## Rb$_2$NaInF$_6$ (I4/m), biaxial ε$_∥$ = +2.4%, (110) plane
DFT-r2SCAN results
remark: doubtful; without LO-TO splitting
highest zone-center phonon: 503 cm-1

## AlGa$_3$TeSe$_2$S (Pm)
r2SCAN+D3(BJ) results
formation energy: -0.66 eV/atom

## TiVS$_4$ (P2/m)
AM05+SOC results
magnetic moment: 0.14 μB/atom

## Nb2MoCo (P4/mmm), +3.6% uniaxial strain along [001], other dimensions held
DFT-HSE06 results
theoretical band gap: 0.00 eV

## CdGa2O4 (P-42m)
mBEEF results
volume: 14.5 Å³/atom

## CsClF$_6$ (R$\bar{3}$m)
DFT-r2SCAN results
remark: doubtful
hole mass (harmonic mean over directions): 6.729 m_e

## Sr$_2$PdPtBi$_2$ (Pc)
DFT (LDA) results
density of states within about 0.4 eV of the Fermi level: 0.455 states/eV per atom

## LaCu$_2$SnGe (I4mm)
DFT-HSE06 results
density of states within about 0.2 eV of the Fermi level: 0.223 states/eV per atom

## La$_2$PdAl$_6$ (P$\bar{3}$m1)
optB88-vdW results
theoretical band gap: 0.00 eV

## Ga$_3$BN$_3$As (P3m1)
r2SCAN+SOC results
density of states within about 0.2 eV of the Fermi level: 0.110 states/eV per atom

## tetra-auricupride (AuCu), +2% strain applied along the [100] axis
DFT-HSE06 results
volume: 14.9 Å³/atom
lab value: unstrained AuCu (P4/mmm): volume 14.39 Å³/atom (diffraction)

## TaMoInC (P$\bar{6}$m2)
r2SCAN+SOC results
density of states within about 0.2 eV of the Fermi level: 0.471 states/eV per atom